Simulation summary

| formula | space group | system | observed | theory | remark | result |
|---|---|---|---|---|---|---|
| Ti2ZrZn | P4mm | - | - | LDA | - | average volume per atom 16.7 Å^3/atom |
| RbLi2BiBr3Cl3 | P1 | +0.5% (100) biaxial strain | - | r2SCAN | - | longest Rb bond length in the first coordination shell 3.595 Å; ε_zz (z normal to the (100) plane) -0.364 % |
| KLiCdTe2 | I-4m2 | - | - | PBEsol | - | frequency of the lowest Γ-point optical mode (negative values denote imaginary frequencies) 58.14 cm^-1; average electronic part of the relative permittivity 6.331; lattice thermal conductivity parallel to c (300 K) 0.514 W/mK; static refractive index n(0) averaged over directions 2.516 |
| Pb3Cd2S2Se3 | R3m | - | - | HSE06 | - | calculated smallest valence-to-conduction band gap at the same k-point 1.217 eV; hole effective mass m_h* harmonically averaged over directions 0.496 mₑ |
| TiAu3 | P4/mmm | - | - | EAM (force field) | without LO-TO splitting | highest Γ-point phonon frequency 200 cm^-1 |
| Ca6Se3TeS2 | C2/m | - | - | r2SCAN | - | hole effective mass m_h* harmonically averaged over directions 0.492 mₑ |
| zincblende magnesium selenide | - | +2.4% (111) biaxial strain | unstrained MgSe (zinc blende, F-43m): band gap 4.05 eV (300 K) | DD-RSH-CAM | - | calculated bandgap energy 3.96 eV |
| Pb2AlNbO6 | I4/m | - | - | r2SCAN | - | calculated smallest valence-to-conduction band gap at the same k-point 3.186 eV |
| AgIrZn2 | I-4m2 | - | - | r2SCAN | - | calculated bandgap energy 0.00 eV |
| TiSeTe | P6_3mc | fixed ZrSeTe cell | - | rVV10 | without LO-TO splitting | highest Γ-point phonon frequency 244 cm^-1 |
| BaSi2 (barium disilicide) | P6_3/mmc | fixed SrSi2 cell | - | LDA | - | DOS near E_F (about ±0.4 eV) 0.383 states/eV per atom |
| Hf2SSe3 | P-3m1 | - | Hf2SSe3 (alloy, P-3m1): band gap 1.35 eV (300 K, optical absorption edge) | HISS+SOC | - | calculated smallest valence-to-conduction band gap at the same k-point 1.518 eV |
| Ba2SrSiO5 | I4/mcm | - | - | r2SCAN | doubtful | hole effective mass m_h* harmonically averaged over directions 1.179 mₑ |
| AuPd | I4_1/amd | - | AuPd (alloy, Fm-3m): resistivity 23.53 μΩ cm (293 K, recommended value from a critical evaluation of measurements) | PBEsol | - | basal-plane resistivity due to electron-phonon scattering at 300 K 3.592 micro-ohm cm; e-ph resistivity at 300 K (I ∥ c) 4.373 micro-ohm cm; electron-phonon interaction constant lambda 0.067; conduction-electron mean free path at 300 K 42.52 nm |
| Si3Ge | C2/m | - | - | r2SCAN | - | unit-cell parameter a 14.44 Å; b lattice parameter 3.870 Å; c-axis length 6.696 Å; ρ 3.143 g/cm³; mean nearest-neighbor separation 2.362 Å; conventional unit cell angle β 117.6 deg |
| Ni4Sn5Ge3 | P-43m | - | - | HSE06 | - | frequency of the lowest Γ-point optical mode (negative values denote imaginary frequencies) 53.93 cm^-1 |
| LuAlO3 (LuAP) | R-3c | - | - | r2SCAN | - | calculated smallest valence-to-conduction band gap at the same k-point 6.039 eV |
| Mg3N2 (magnesium nitride) | P6_3/mmc | (0001) biaxial strain, ε_∥ = +3%, ε_⊥ = 0 | unstrained Mg3N2 (Ia-3): band gap 2.8 eV | mBJ | - | calculated smallest valence-to-conduction band gap at the same k-point 2.379 eV |
| L12 FePd3 | - | +1.5% (110) biaxial strain | - | HSE06 | without LO-TO splitting | highest Γ-point phonon frequency 224 cm^-1 |
| AuCuAl2Se4 | I-4 | [100], [001] shear strain component = +3.38% | - | SCAN | - | calculated smallest valence-to-conduction band gap at the same k-point 0.908 eV |
| Al8As3N5 | I-4m2 | - | - | r2SCAN | - | formation energy from the elements -0.81 eV atom⁻¹ |
| K4H4TeS3 | P1 | - | - | r2SCAN | - | formation energy from the elements -0.70 eV atom⁻¹ |
| Ga2BiSbS4 | P2 | - | - | LDA | - | DOS near E_F (about ±0.4 eV) 0.126 states/eV per atom; maximum zone-centre vibrational frequency of the computational cell 356.1 cm^-1 |
| K2YBiS4 | P2/m | +1.5% uniaxial strain along [100] | - | HSE06 | - | unit-cell parameter a 7.204 Å; b lattice parameter 4.062 Å; c-axis length 7.682 Å; ρ 3.910 g/cm³; mean nearest-neighbor separation 2.891 Å; minimum first-shell coordination distance d_min of Y 2.773 Å |
| Al2B3N5 | I-4m2 | pressure: 8 GPa | - | r2SCAN | - | frequency of the lowest Γ-point optical mode (negative values denote imaginary frequencies) 220.6 cm^-1; average electronic part of the relative permittivity 4.478; static refractive index n(0) averaged over directions 2.116; refractive index difference n_e − n_o -0.017 |
| In2Ti2O7 | C2/m | -1% biaxial strain in the (001) plane | - | PBEsol | - | frequency of the lowest Γ-point optical mode (negative values denote imaginary frequencies) 96.30 cm^-1 |
| La4Al4SeS | C2/m | - | - | HISS | - | calculated bandgap energy 0.00 eV |
| InAl2P2As | I-4m2 | -4.5% (110) biaxial strain | - | SG4 | - | E(ε) − E(0) 32.87 meV atom⁻¹; average in-plane stress (tensile positive) -5.404 GPa |
| RhTeS2 | C2/m | +1.6% (001) biaxial strain | - | HSE06 | - | calculated bandgap energy 0.00 eV |
| RbOsF6 | R-3m | - | - | RS-DDH | - | maximum spin magnetic moment on a single atom 2.418 μ_B |
| TiPtPd2 | P4/mmm | - | - | HSEsol+SOC | - | DOS near E_F (about ±0.2 eV) 0.199 states/eV per atom; Fermi velocity averaged over the Fermi surface 3.894 10⁵ m/s |
| CuPt | P4/mmm | - | - | r2SCAN+SOC | - | DOS near E_F (about ±0.2 eV) 0.908 states/eV per atom |